HfTaNbN3 (I4mm, no. 107) by DFT-r2SCAN => enthalpy of formation -1.4 eV per atom
TaTiC2 (P-6m2, no. 187) by DFT-r2SCAN => enthalpy of formation -0.8 eV per atom
D022 NbAl3 (I4/mmm) by DFT-PBEsol => enthalpy of formation -0.4 eV per atom
YIr2Si2 (I4/mmm) by DFT-PBE => enthalpy of formation -1.1 eV per atom
TiTaW2 (P4/mmm, no. 123) by DFT-PBE => enthalpy of formation 0.0 eV per atom
RuNiGe2 (P4/mmm, no. 123) by DFT-PBEsol => enthalpy of formation -0.2 eV per atom
TiAg (P-3m1, no. 164) by DFT-r2SCAN => enthalpy of formation 0.1 eV per atom; vs experiment: TiAg (P4/nmm): formation enthalpy -3.199 kJ/mol (powder, direct synthesis calorimetry)
Ca4S3O (Pm-3m) by DFT-PBEsol => enthalpy of formation -2.2 eV per atom